Calculated properties

At the DFT (LDA) level, AgNi2VS4 (P-42m) shows a magnetization M of 0.21 μ_B/atom.
According to revTPSS, Mn2CoSn (F-43m) (+1.2% uniaxial strain along [111]) has a magnetization M of 2.08 μ_B/atom. When unstrained Mn2CoSn (F-43m) is measured, the saturation moment per atom is 0.745 μB (polycrystal, 5 K, SQUID).
According to DFT-PBEsol, LaBiRuAlO6 (R3) (at 6 GPa) has a magnetization M of 0.10 μ_B/atom.
According to DFT-HSE06, BaIrPdO6 (P312) (-0.8% biaxial strain in the (0001) plane) has a magnetization M of 0.33 μ_B/atom.
At the rev-vdW-DF2 level, MnCoNi4 (Pmm2) shows a magnetization M of 1.20 μ_B/atom.
According to DFT-PBEsol, GdScO2 (R-3m) (on the lattice of LuScO2) has a magnetization M of 1.73 μ_B/atom.
At the DFT (LDA) level, χ-WCo3 shows a magnetization M of 0.11 μ_B/atom.
According to DFT-r2SCAN, CuAgMnSnSe4 (I-4) (on the lattice of CuAgHgSnSe4) has a magnetization M of 0.62 μ_B/atom.
At the revTPSS level, PdNiF6 (R-3) shows a magnetization M of 0.25 μ_B/atom. In experiments on it, the saturation moment per atom is 0.177 μB (LiSbF6 type, 4.2 K, magnetization vs 1/H).
According to AM05+SOC, MgVO2 (C2/m) (+1% uniaxial strain along [100]) has a magnetization M of 0.00 μ_B/atom.
According to r2SCAN+D3(BJ)-ATM, TiPd5Si4 (P4/mmm) (on the lattice of TiRu5Si4) has a magnetization M of 0.10 μ_B/atom.
At the DFT-HSE06 level, CrCo2In (I4/mmm) shows a magnetization M of 1.85 μ_B/atom. As measured, CrCo2In (L2_1, Fm-3m) has a saturation moment per atom of 0.295 μB (5 K).
At the HISS level, CrS2 (Pa-3) shows a magnetization M of 0.67 μ_B/atom.
According to HISS, V2MoWO10 (P-4) (remark: not the ground state) has a magnetization M of 0.14 μ_B/atom.
According to DFT-r2SCAN, Co7In (Fm-3m) has a magnetization M of 1.51 μ_B/atom.
At the DFT-PBEsol level, Co3N (P6322) (+1.5% uniaxial strain along [0001], other dimensions held) shows a magnetization M of 0.64 μ_B/atom.
According to rMS-RPBEl, BaFeZnF6 (P312) has a magnetization M of 0.44 μ_B/atom.
At the HSE06+D3(BJ) level, alpha-O (C2/m) (at 4.5 GPa) shows a magnetization M of 1.00 μ_B/atom.
At the SCAN level, FePtNi (I4mm) (+1.6% biaxial strain in the (110) plane) shows a magnetization M of 1.39 μ_B/atom.
According to DFT-PBEsol, K2MnI5Br (I4mm) (on the lattice of Rb2MnI5Br) has a magnetization M of 0.34 μ_B/atom.
According to TASK, AlCo3Pt2 (P2/m) has a magnetization M of 0.97 μ_B/atom.
At the DFT (LDA) level, CoIr2 (P-3m1) shows a magnetization M of 0.48 μ_B/atom.
According to PBEsol+SOC, CoCuCrS4 (P222) has a magnetization M of 0.27 μ_B/atom.
According to r2SCAN+SOC, Cs2VMnF6 (Fm-3m) has a magnetization M of 0.20 μ_B/atom.